Calculated properties

Compound & Symmetry & Case & Theory & Remark & Result & measured \\
\hline
RbCaI3 & Pnma & - & DFT (PBE) & - & formation energy -1.79 eV per atom & - \\
Ir$_{3}$Gd$_{2}$Si$_{5}$ & Ibam & - & PBE+U & - & lattice constant a 10.01 Å; lattice constant b 11.54 Å; lattice constant c 5.868 Å & - \\
Ta$_{2}$AgNaO$_{6}$ & R3 & - & DFT (PBE) & - & mean electron effective mass 0.47 electron masses & - \\
MoWTe$_{4}$ & C2/m & -0.75% strain applied along the [010] axis & TASK & doubtful & mean electron effective mass 0.50 electron masses & - \\
TeCrO6 & Amm2 & - & DFT-LDA & doubtful & density of states within about 0.2 eV of the Fermi level 0.179 states/eV per atom & - \\
Zn$_{2}$CdMgS$_{4}$ & Pm & - & DFT (PBE) & - & formation energy -0.90 eV per atom & - \\
w-BN & P6$_{3}$mc & under +3.38% shear between [1$\bar{1}$00] and [11$\bar{2}$0] & DFT (PBEsol) & - & mean distance to the nearest neighbour 1.546 Å; shortest distance from N to its first shell of neighbours 1.546 Å; longest distance from N to its first shell of neighbours 1.575 Å & - \\
Li6CS & P-6m2 & - & DFT (PBEsol) & - & formation energy -0.28 eV per atom & - \\
AgSbAsI & Pmc2$_{1}$ & - & DFT (PBE) & - & formation energy 0.18 eV per atom & - \\
Zn$_{2}$Cd$_{4}$Se$_{3}$Te$_{3}$ & Cm & -3.6% strain applied along the [010] axis & PET-OMAD-S+D3(BJ) (machine-learned potential) & - & volume 27.6 Å³ per atom & - \\
Ni$_{2}$CoSi$_{6}$ & I4/mmm & under biaxial strain of +0.5% in the (110) plane & GFN1-xTB (tight binding) & doubtful: it relaxed to a cell whose proportions differ from the given one's by over 8% & volume 14.6 Å³ per atom & - \\
Ni$_{8}$CoFe$_{3}$ & P2/m & - & MACE-MPA-0 (machine-learned potential) & - & bulk modulus 206 GPa & - \\
ZrGeSiO$_{6}$ & P2 & 10 GPa & r2SCAN meta-GGA & - & lattice constant a 5.097 Å; lattice constant b 6.123 Å; lattice constant c 5.401 Å; density 3.241 g/cm³; mean distance to the nearest neighbour 1.662 Å; shortest distance from O to its first shell of neighbours 1.583 Å & - \\
In$_{2}$SrBaO$_{5}$ & Cc & - & DFT (PBE) & - & shortest distance from In to its first shell of neighbours 2.044 Å; longest distance from In to its first shell of neighbours 2.354 Å & - \\
Li$_{2}$O & Pn$\bar{3}$m & - & DFT (PBE) & doubtful & lowest optical phonon at the zone centre (negative if imaginary) 21.97 cm⁻¹ & - \\
SiC & P63/mmc & - & r2SCAN meta-GGA & doubtful: it includes the strain energy of another functional's geometry & energy relative to the P63mc structure 886.8 meV/atom & - \\
AlScYN$_{3}$ & Pmmm & - & PET-MAD-S 1.6+D3(BJ) (machine-learned potential) & - & formation energy -1.75 eV per atom & - \\
Sn$_{2}$PbBaO$_{6}$ & Pmm2 & 4 GPa & DFT-LDA & - & volume 13.2 Å³ per atom & - \\
hexagonal NiSe & P6$_{3}$/mmc & 3 GPa & DFT (PBEsol) & - & lowest optical phonon at the zone centre (negative if imaginary) 107.4 cm⁻¹ & - \\
V$_{3}$ZrO$_{8}$ & C2/m & - & r²SCAN+rVV10 & - & density of states within about 0.4 eV of the Fermi level 0.376 states/eV per atom; spin polarisation near the Fermi level 99.28 %; largest spin moment on one atom 1.122 μB & - \\
PdAg$_{2}$O$_{2}$ & Immm & under biaxial strain of +3.6% in the (001) plane & MACE-MPA-0 (machine-learned potential) & - & volume 14.7 Å³ per atom & unstrained PdAg2O2 (Immm): volume = 13.56 Å³/atom (diffraction) \\
W2Mo2S3Te5 & Pm & - & r²SCAN+D3(BJ) & - & volume 23.0 Å³ per atom & - \\
YSc3Al2N6 & Cm & - & DFT-LDA & doubtful: it includes the strain energy of another functional's geometry & formation energy -1.83 eV per atom & - \\
Hf$_{2}$PbCaO$_{6}$ & Amm2 & - & DFT (PBE) & doubtful: it includes the strain energy of another functional's geometry & formation energy -2.98 eV per atom & - \\